Calculations on NbMnLi2O4 [Imma] ((010)-plane biaxial strain: +1.5%) with MACE-MPA-0 (machine-learned potential) yield a cell volume per atom of 11 Å³ per atom.
Calculations on LaMnZn2 [P4/mmm] (-1.5% biaxial strain in the (001) plane) with SevenNet-l3i5 (machine-learned potential) yield a cell volume per atom of 19 Å³ per atom.
With GGA-PBE, we obtain for Al2Ga2N2AsP [P2] a cell volume per atom of 16 Å³ per atom.
Calculations on zincblende SiGe (+3.6% (110) biaxial strain, out-of-plane dimension fixed) with PET-MAD-S 1.6 (machine-learned potential) (remark: without LO-TO splitting) yield a maximum zone-center phonon frequency (no LO-TO splitting) of 391 cm^-1. When Si0.5Ge0.5 (diamond-type random alloy, Fd-3m) is measured, the highest zone-centre phonon is 490 cm⁻¹ (film, 300 K, Raman scattering).
With PET-MAD-S 1.6+D3(BJ) (machine-learned potential), we obtain for In2SeS [P6_3mc] a lowest Γ-point phonon frequency excluding acoustic modes (imaginary reported as negative) of 19.85 cm^-1.
Calculations on GaAlNAs [P3m1] (-3% biaxial strain in the (0001) plane) with WC (remark: doubtful: it includes the strain energy of another functional's geometry) yield an E_strain of 12.72 meV atom⁻¹.
Calculations on Mo2TaNb [Fm-3m] with DFT-LDA yield an average DOS within approximately ±0.2 eV of the Fermi level of 0.584 states/eV per atom.
With rVV10, we obtain for Mo3WTe8 [Imm2] (uniaxial strain ∥ [001]: -0.75%) (remark: doubtful) a conduction-band effective mass of 0.52 m₀.